DFT results

formula & symmetry & case & theory & remark & result & experiment \\
\hline
Ag₂HgSnTe₄ & Amm2 & - & r2SCAN & - & density of electronic states g(E) within roughly 0.4 eV on either side of the Fermi level 0.297 states/eV per atom; ΔE vs. I-42m order 40.92 meV/atom & - \\
Ti$_{2}$CuAl$_{2}$ & R3m & - & SevenNet-0 (machine-learned potential) & without LO-TO splitting & highest-frequency Γ mode without LO–TO splitting 287 cm^-1 & - \\
C18H4F4N4Te4 & P-1 & - & r2SCAN+D4 & without LO-TO splitting & highest-frequency Γ mode without LO–TO splitting 3208 cm^-1 & - \\
KBe2BO3H2 & R32 & - & r2SCAN & - & harmonic average of the effective mass of holes over crystal directions 1.952 m_0 & - \\
La$_{2}$NiFeSi$_{4}$ & Amm2 & - & PET-OMat-S (machine-learned potential) & - & incompressibility 94 GPa & - \\
magnesium metasilicate post-perovskite & Cmcm & - & HSE06 & - & unit cell dimension a 2.679 Å; cell length b 9.081 Å; c 6.642 Å; calculated density 4.126 g/cm^3; mean distance to the closest neighbouring atom 1.840 Å; shortest Si nearest-neighbour distance 1.787 Å & MgSiO3 (enstatite, Pbca): density 3.21 g/cm³ (theoretical density) \\
Ca2I3Br & P-3m1 & - & optB88-vdW & - & harmonic average of the effective mass of holes over crystal directions 0.659 m_0 & - \\
RuInS$_{4}$ & P2$_{1}$/c & - & PBEsol & - & mean atomic volume 18 Å³/atom & - \\
CuIrBr$_{6}$ & C2/m & - & PBEsol+DMFT & - & max. long-lived d moment (PM state) 0.003 μ_B; largest instantaneous d-shell moment m$_{inst}$ 0.136 μ_B; quasiparticle mass enhancement 1.000 & - \\
Mn$_{3}$Ge & Pm-3m & +3% uniaxial strain along [001], other dimensions held & r2SCAN & doubtful & energy relative to the unstrained structure 6.321 meV/atom; uniaxial stress (tension positive) 5.206 GPa & - \\
MoRu6Co3 & P3m1 & +1% biaxial strain in the (10-10) plane & r2SCAN & - & magnetic moment 0.6 Bohr magnetons per atom & - \\
nickel oxide & I4/mmm & - & SCAN & not the ground state & maximum site-projected spin moment 1.704 μ_B & NiO (Fm-3m): ordered moment 2 μB (for Ni, bulk) \\
Ti$_{6}$Si$_{2}$BC & C2/m & - & PBEsol & - & mean atomic volume 14 Å³/atom & - \\
Co$_{4}$Pd$_{3}$Ni$_{3}$ & P3m1 & +2% uniaxial strain along [11-20], other dimensions held & r2SCAN & - & magnetic moment 1.1 Bohr magnetons per atom & - \\
Cu5InF8 & C2/m & - & r2SCAN & doubtful: it relaxed to a cell whose proportions differ from the given one's by over 8% & mean atomic volume 14 Å³/atom & - \\
AgAu2Sb & Pmmm & - & r2SCAN & - & density of electronic states g(E) within roughly 0.2 eV on either side of the Fermi level 0.330 states/eV per atom & - \\
Rb$_{2}$CuAgHfTe$_{4}$ & C222 & at 2 GPa & PBEsol & - & computed E$_{g}$ 1.1 eV & - \\
ZrVS$_{2}$ & Pmma & on the lattice of ZrTiS2 & PBEsol & - & magnetic moment 0.1 Bohr magnetons per atom & - \\
L12-ordered CoPt$_{3}$ & - & - & LDA+SOC & - & density of electronic states g(E) within roughly 0.2 eV on either side of the Fermi level 1.416 states/eV per atom; maximum site-projected spin moment 1.724 μ_B; maximum absolute local orbital moment 0.056 μ_B & ordered moment 1.64 μB (L1_2 ordered, for Co, bulk, chemically ordered, polarized neutron scattering) \\
C$_{2}$H$_{6}$IAs & Pbca & - & optB88-vdW & - & mean atomic volume 14 Å³/atom & - \\
MnFe$_{2}$SiGe & Pmm2 & - & HSEsol & - & computed E$_{g}$ 0.0 eV & - \\
ScZr$_{4}$In & Cmmm & - & HSE06 & without LO-TO splitting & highest-frequency Γ mode without LO–TO splitting 217 cm^-1 & - \\
palmierite-type Ba3Nb2O8 & R-3m & -1% biaxial strain in the (0001) plane & r2SCAN & - & unit cell dimension a 5.999 Å; c 21.50 Å; calculated density 5.396 g/cm^3; mean distance to the closest neighbouring atom 2.031 Å; shortest Ba nearest-neighbour distance 2.579 Å; distance from Ba to its farthest first-shell neighbor 2.779 Å & unstrained Ba3Nb2O8 (R-3m): a = 6.048, c = 21.289 Å (diffraction) \\
CuZnGaSe$_{3}$ & P1 & Cm order with 71% unlike pairs & r2SCAN & - & unit cell dimension a 3.973 Å; cell length b 5.633 Å; c 6.871 Å; calculated density 5.436 g/cm^3; mean distance to the closest neighbouring atom 2.404 Å & - \\
Zr3Ga & Pm-3m & - & LDA & - & mean atomic volume 19 Å³/atom & - \\
CaMgGe$_{2}$P$_{4}$ & I-4 & on the lattice of CaMgSi2P4 & PBEsol & - & harmonic average of the effective mass of holes over crystal directions 0.469 m_0 & - \\
Sc$_{2}$SbSe & R-3m & - & PBEsol & - & incompressibility 79 GPa & - \\
AgRbK$_{2}$Cl$_{4}$ & P2/m & - & PBEsol & - & enthalpy of formation -1.5 eV/atom & - \\
Cd$_{2}$Sn$_{2}$STe$_{3}$ & P4/mmm & - & r2SCAN & - & computed E$_{g}$ 0.0 eV & - \\
La4ZnCd2HgSi4 & C2 & - & PET-OMAD-S (machine-learned potential) & - & mean atomic volume 23 Å³/atom & - \\
lithium ruthenate & Immm & - & r2SCAN & - & enthalpy of formation -1.8 eV/atom & - \\
CuSnBiSb & Pm & - & PBEsol & - & mean atomic volume 30 Å³/atom & - \\